Computed values

When BaPbMo2O8 (I-4) is calculated with DFT-LDA, the ΔHf is -2.49 eV per atom. We ran GFN1-xTB (tight binding) on B3PN2 (Imm2) and found that its volume per atom is 7.8 Å^3/atom. We ran GGA-PBEsol on gallium(III) phosphide (pressure: 4 GPa) and found that its C44 is 71.07 GPa, its Hill-averaged Poisson ratio is 0.273, its polycrystalline longitudinal sound velocity is 6.357 km s⁻¹, its polycrystalline transverse sound velocity is 3.555 km s⁻¹ and its θD from elastic constants is 439.7 K. Measurements on GaP (F-43m) at ambient pressure find a Poisson's ratio of 0.244 (isotropic average of measured elastic constants), a longitudinal speed of sound of 6.32 km/s (298 K) and a transverse speed of sound of 3.75 km/s. Measurements on GaP (cubic, F-43m) at ambient pressure find a C44 of 70.5 GPa (single crystal). Measurements on GaP (zincblende, F-43m) at ambient pressure find a Debye temperature of 468 K. When antifluorite rubidium sulphide (Fm-3m) is calculated with r²SCAN, the volume per atom is 39.2 Å^3/atom. As measured, it has a volume of 37.31 Å³/atom (diffraction). We ran PET-OMat-S (machine-learned potential) on cubic zirconium trialuminide and found that its polycrystalline longitudinal sound velocity is 6.786 km s⁻¹, its polycrystalline transverse sound velocity is 3.922 km s⁻¹ and its θD from elastic constants is 500.8 K. As measured, ZrAl3 (I4/mmm) has a Debye temperature of 577 K (single crystal, 295 K, from elastic constants, ultrasonic velocities). When Hf2NbCN2 (P-3m1) is calculated with r²SCAN, the C33 is 481.8 GPa, the C44 is 211.5 GPa, the isotropically averaged Drude plasma energy is 6.476 eV, the bare in-plane plasma frequency ωp,ab is 6.926 eV, the free-carrier plasma energy in the c direction is 5.464 eV and the product of resistivity and electron mean free path, averaged over directions is 9.561 10⁻¹⁶ Ω m². We ran mBJ on cadmium germanium nitride (R-3m) and found that its hole conductivity effective mass (directional harmonic mean) is 0.681 m0. We ran PET-MAD-S 1.6 (machine-learned potential) on ordered Mg0.5Hg0.5S (P-4m2) and found that its ΔHf is -0.94 eV per atom. We ran GGA-PBEsol on Ca3Ga3SnGe2H3 (R3) and found that its ΔHf is -0.46 eV per atom. When AgCu2Al (P-6m2) (at the lattice parameters of AgCu2Sn) is calculated with r2SCAN+D3(BJ)-ATM, the DOS within ~0.2 eV of EF is 0.343 states/eV per atom. When CuAl (P-6m2) is calculated with GGA-PBE, the ΔHf is -0.13 eV per atom. Measurements on CuAl (C2/m) find a formation enthalpy of -9.8 kcal/mol, or -0.212 eV/atom (298 K). When L21 YPd2In is calculated with GGA-PBEsol (remark: without LO-TO splitting), the highest phonon wavenumber at q = 0 (without LO–TO splitting) is 175 cm^-1. When HfZr2N3 (P-3m1) is calculated with GGA-PBE, the volume per atom is 12.0 Å^3/atom. When ZnAl2O4 spinel (Fd-3m) is calculated with GGA-PBEsol, the volume per atom is 9.5 Å^3/atom. Measurements on ZnAl2O4 (Fd-3m) find a volume of 9.46 Å³/atom (diffraction). When iron sulfarsenide (P21/c) is calculated with rev-vdW-DF2, the volume per atom is 14.5 Å^3/atom. In experiments on it, the volume is 14.62 Å³/atom (diffraction). When LiBaAs (P-6m2) is calculated with MS2, the ΔHf is -1.02 eV per atom.